Task: estimate the LDA result for orthorhombic Ti2BiRbO6 (space group Amm2, #38).
Answer: formation energy -2.8 eV atom⁻¹

Q: What does r²SCAN give for monoclinic LiGaTe2O6 (space group P21/c, #14)?
A: The formation energy is -1.5 eV atom⁻¹.

Q: What does r²SCAN give for tetragonal AlZn2AgO4 (space group I-42m, #121)?
A: The formation energy is -1.8 eV atom⁻¹.

Q: What does r²SCAN give for orthorhombic CsLiN3OH (space group Pnma, #62)?
A: The formation energy is -0.8 eV atom⁻¹.

Q: What does r²SCAN give for triclinic S3O8 (space group P1, #1)?
A: The formation energy is -1.1 eV atom⁻¹.

Q: What does GGA-PBE give for tetragonal In5IrCa (space group P4/mmm, #123)?
A: The formation energy is -0.3 eV atom⁻¹.

Q: What does r²SCAN+D4 give for BiBr3 (space group P21/c)?
A: The formation energy is -0.8 eV atom⁻¹.
As measured, it has a formation enthalpy of -276 kJ/mol, or -0.715 eV/atom (298 K).

Task: estimate the r²SCAN+D4 result for AuSbS (space group Pca21).
Answer: formation energy -0.1 eV atom⁻¹

Task: estimate the r²SCAN result for PbSb2O6-type calcium metaantimonate (space group P-31m, #162).
Answer: formation energy -2.1 eV atom⁻¹

Q: What does r²SCAN+D4 give for orthorhombic LiH2SI (space group Pmma, #51)?
A: The formation energy is -0.6 eV atom⁻¹.

Task: estimate the r²SCAN result for hexagonal InLaLi2 (space group P63/mmc, #194).
Answer: formation energy -0.3 eV atom⁻¹

Q: What does r²SCAN+rVV10 give for orthorhombic PdBaAs2 (space group Pmma, #51)?
A: The formation energy is -0.9 eV atom⁻¹.

Task: estimate the r²SCAN result for tetragonal RhLu2 (space group I4/mmm, #139).
Answer: formation energy -0.6 eV atom⁻¹

Task: estimate the r²SCAN+rVV10 result for trigonal ScGeS3 (space group P-31m, #162).
Answer: formation energy -1.2 eV atom⁻¹

Task: estimate the r²SCAN result for Tl3TaO4 (space group P63/m).
Answer: formation energy -1.8 eV atom⁻¹

Q: What does r²SCAN+rVV10 give for monoclinic Hf2LiCsS5 (space group Cm, #8)?
A: The formation energy is -1.8 eV atom⁻¹.

Task: estimate the r²SCAN result for KBi2InO6 (space group R3).
Answer: formation energy -1.4 eV atom⁻¹

Q: What does r²SCAN give for cubic GaCsH4 (space group F-43m, #216)?
A: The formation energy is -0.3 eV atom⁻¹.

Q: What does r²SCAN give for tetragonal Sn2AlNaP4 (space group I-4, #82)?
A: The formation energy is -0.2 eV atom⁻¹.

Task: estimate the r²SCAN result for ε-zirconium(II) hydride.
Answer: formation energy -0.6 eV atom⁻¹
Experiment gives it a formation enthalpy of -169 kJ/mol (single crystal, 298 K).

Task: estimate the r²SCAN+rVV10 result for Hg2BOF3 (space group Pm).
Answer: formation energy -2.0 eV atom⁻¹

Task: estimate the r²SCAN result for trigonal barium cadmium niobate (space group P-3m1, #164).
Answer: formation energy -3.0 eV atom⁻¹

Task: estimate the r²SCAN+rVV10 result for LiSr2AgH6 (space group Fm-3m).
Answer: formation energy -0.4 eV atom⁻¹

Task: estimate the r²SCAN result for rhombohedral MoScC2 (space group R-3m, #166).
Answer: formation energy -0.4 eV atom⁻¹

Task: estimate the r²SCAN result for KBe4GeAs2 (space group P4mm).
Answer: formation energy -0.1 eV atom⁻¹

Task: estimate the r²SCAN result for cubic Nb2Hg2O6Se (space group Fd-3m, #227).
Answer: formation energy -1.9 eV atom⁻¹

Q: What does r²SCAN+rVV10 give for NaGaTe2 (space group Pna21)?
A: The formation energy is -0.7 eV atom⁻¹.

Q: What does r²SCAN+rVV10 give for trigonal InBi2PSe3 (space group P3m1, #156)?
A: The formation energy is -0.3 eV atom⁻¹.

Task: estimate the r²SCAN result for trigonal Mo2B7 (space group P-3m1, #164).
Answer: formation energy -0.3 eV atom⁻¹

Task: estimate the GGA-PBE result for cubic perovskite NbSrO3.
Answer: formation energy -2.8 eV atom⁻¹

Q: What does r²SCAN+rVV10 give for β-gallium oxide hydroxide (space group Pmn21, #31)?
A: The formation energy is -1.8 eV atom⁻¹.
In experiments on GaO(OH) (Pnma), the formation enthalpy is -705.1 kJ/mol, or -1.827 eV/atom (powder, from solubility measurements and heat-capacity entropy).

Task: estimate the r²SCAN+D4 result for příbramite (CuSbSe2) (space group Pnma).
Answer: formation energy -0.2 eV atom⁻¹
In the lab, CuSbSe2 (Pnma) shows a formation enthalpy of -0.255 eV/atom (298 K, EMF).